r2SCAN+rVV10 gives LiCdIn3As4 (P-4m2) a mean atomic volume of 25.6 Å³/atom. DFT-r2SCAN gives YW4C4 (I4/m) a mean atomic volume of 12.5 Å³/atom. DFT-r2SCAN predicts that tetragonal aluminum phosphide (P4_2/mnm) has a mean atomic volume of 21.5 Å³/atom. DFT-r2SCAN gives hexagonal MoNb5B12 (P6/mmm) a mean atomic volume of 9.1 Å³/atom. r2SCAN+rVV10 predicts that tetragonal ordered Ge0.25Si0.75 (P-4m2) has a mean atomic volume of 20.6 Å³/atom. r2SCAN+rVV10 gives tetragonal Mg3Li2Rb2H4F6 (I4/mmm) a mean atomic volume of 11.7 Å³/atom. r2SCAN+rVV10 gives triclinic ClF8P (P-1) a mean atomic volume of 12.7 Å³/atom. DFT-r2SCAN predicts that wolframite indium niobate has a mean atomic volume of 12.1 Å³/atom. As measured, InNbO4 (P2/c) has a volume of 11.96 Å³/atom (diffraction). HSE06+D3 gives hexagonal zirconium dibromide (P6_3/mmc) a mean atomic volume of 23.4 Å³/atom. DFT-r2SCAN gives Mn3FeNi6 (Pm) a mean atomic volume of 11.7 Å³/atom. DFT-r2SCAN predicts that β-magnesium silver antimonide has a mean atomic volume of 22.2 Å³/atom. When MgAgSb (I-4c2) is measured, the volume is 22.27 Å³/atom (diffraction). DFT-r2SCAN predicts that Tm26S33 (Cm) has a mean atomic volume of 22.3 Å³/atom. r2SCAN+U gives monoclinic Pt3Co2O8 (C2/m) a mean atomic volume of 11.5 Å³/atom. r2SCAN+rVV10 gives orthorhombic silver(III) oxide (Fdd2) a mean atomic volume of 12.2 Å³/atom. When it is measured, the volume is 12.36 Å³/atom (diffraction). DFT-HSE06 gives tetragonal TaCuLi2Se4 (P-42m) a mean atomic volume of 28.3 Å³/atom. DFT-r2SCAN gives rhombohedral ordered Sn3Sb0.5As3.5 (R-3) a mean atomic volume of 23.9 Å³/atom.